{"formula": "SrZn7Si8Sb4As12", "sg": "P1", "case": "no spin", "xc": "r2SCANh", "computed band-gap energy [eV]": 1.34}
{"formula": "F₆Hg₃O₂Ti", "sg": "R-3m, #166", "xc": "HSE06+D3", "average volume per atom [Å³/atom]": 14.4}
{"formula": "La-Mg-Ga compound LaMg₆Ga₂", "sg": "P4/mmm, #123", "case": "interstitial Si", "xc": "r²SCAN", "binding energy of an extra silicon atom to the host lattice [eV]": -1.22, "volume occupied by a single inserted Si atom [Å^3]": 29.3, "net cell magnetic moment change ΔM for one added Si atom [Bohr magnetons]": 0.00}
{"formula": "Mg3TeO6", "sg": "R-3", "case": "(01-12) surface, atoms: as cut", "xc": "r2SCAN+rVV10", "semilocal IP [eV]": 5.52, "electron affinity at the semilocal level [eV]": 1.45}
{"formula": "Hf4TiN5", "sg": "R-3m", "xc": "r²SCAN", "B0 [GPa]": 278}
{"formula": "thortveitite-type As₂Mg₂O₇", "xc": "an optimally tuned hybrid (PBE-based)", "short-range HFX fraction αSR (tuned) [%]": 32.1, "Wannier function spread (tuning orbital) [Å²]": 0.84}
{"formula": "lutetium platinum boride LuPt₂B", "sg": "P6₂22, #180", "case": "(10-10)-oriented surface", "xc": "r²SCAN", "γ_surf [J m-2]": 1.90}
{"formula": "Co-Au-Ga compound Co₁₁AuGa₂₄", "sg": "I4/mmm, #139", "xc": "r²SCAN", "shear modulus of elasticity [GPa]": 61, "Young's modulus [GPa]": 158}
{"formula": "zinc blende Ge₀.₅Si₀.₅", "sg": "F-43m, #216", "case": "(110)-oriented surface", "xc": "HSE06, as a correction to r2SCAN+rVV10", "HSE06 ionisation potential (IP) [eV]": 5.13, "HSE06 electron affinity [eV]": 4.04}
{"formula": "NaInW2O8", "sg": "P2/c", "case": "N on O's site", "xc": "the study of a defect (r2SCAN, against HSE06's band edges)", "defect formation energy for a midgap Fermi level, minimized over the allowed atomic chemical potentials [eV]": 2.36}
{"formula": "RbBaPO4", "sg": "Pnma", "xc": "r2SCAN+rVV10", "average volume per atom [Å³/atom]": 15.8}
{"formula": "2H-MoSe2", "sg": "P63/mmc", "xc": "r2SCAN+rVV10", "B0 [GPa]": 50, "observed": "bulk modulus = 45.7 GPa (2H, high-pressure X-ray diffraction)"}